With LDA, we obtain for a substitutional Y impurity at the La site (Y_La) in LaAuSb2 (P4/nmm) (12.5% Y) a DOS near E_F (about ±0.4 eV) of 0.306 states/eV per atom.
With PBEsol, we obtain for a neutral C interstitial defect (C_i) in nickel monosilicide (NiSi) (Pmmn) (32-atom cell) a DOS near E_F (about ±0.4 eV) of 0.311 states/eV per atom.
Calculations on ordered Si2.5Ge0.5N4 (R-3m) with HSE06@PBE yield a calculated bandgap energy of 3.75 eV.
With PET-MAD-S 1.6 (machine-learned potential), we obtain for Hf3SnS5Se2Te (Cm) an arithmetic mean of the Voigt and Reuss shear moduli of 26.23 GPa, an E_VRH of 65.41 GPa, a maximum phonon frequency at Γ (simulation cell) of 313.5 cm^-1 and an energy relative to the composition-weighted average of Sn4S5Se2Te and Hf4S5Se2Te in their Cm forms of 23.11 meV atom⁻¹.
Calculations on a (100) slab of CaNiGeH (P4/nmm) (7.9 Å film) with MS2 yield a calculated bandgap energy of 0.00 eV.
Calculations on trigonal tellurium with PBE+D3(BJ) yield a lattice parameter along the a axis of 4.314 Å and a unit cell dimension c of 5.966 Å. Measurements on it find a = 4.45, c = 5.93 Å (298 K).
With LDA, we obtain for TaNbMo2As8 (P1) a formation enthalpy of -0.40 eV/atom.
With PBE, we obtain for the (101) surface of Co2NiSi6 (I4/mmm) (14.8 Å film) a work function of 4.88 eV.
Calculations on a (100) slab of Co2Pd (Immm) (6.5 Å film) with PW91 yield a net spin moment of 1.36 μ_B/atom.
Calculations on MnFeCo (Fmm2) with PBE yield a net spin moment of 1.79 μ_B/atom.
Calculations on an isolated sheet of Sn2Ge2SeS7 with PBEsol (remark: doubtful) yield an electron affinity χ of 5.59 eV.
Calculations on a neutral W-on-Ta antisite in TaWAl6 (P4/mmm) (32-atom cell, from the pure elements) with PBEsol (remark: doubtful: the cells may differ in a second way, such as a distortion that only some of them made, so their differences needn't come from the stated change) yield an E_form of 0.79 eV.
With PBE, we obtain for a substitutional P impurity at the Pb site (P_Pb) in Ge2PbC3 (P3m1) (1 in 4) a DOS near E_F (about ±0.4 eV) of 0.206 states/eV per atom.
Calculations on the neutral O self-interstitial (O_i) in Zr2GeSiO8 (I-4) (24-atom cell, from the pure elements) with PBE (remark: doubtful: it includes the strain energy of another functional's geometry) yield an E_form of 2.84 eV.
With LDA, we obtain for a substitutional O impurity at the N site (O_N) (site 3 of 4) in Sc5AlN6 (P2/m) (1 in 12) a substitution energy E_sub of -3.05 eV.
With PBE, we obtain for beta-tritin tetranitride (remark: doubtful: the gap is so narrow that the bands may be crossed or inverted) a calculated bandgap energy of 0.10 eV. Experiment gives Sn3N4 (Fd-3m) a band gap of 1.6 eV (powder, soft X-ray absorption and emission spectroscopy).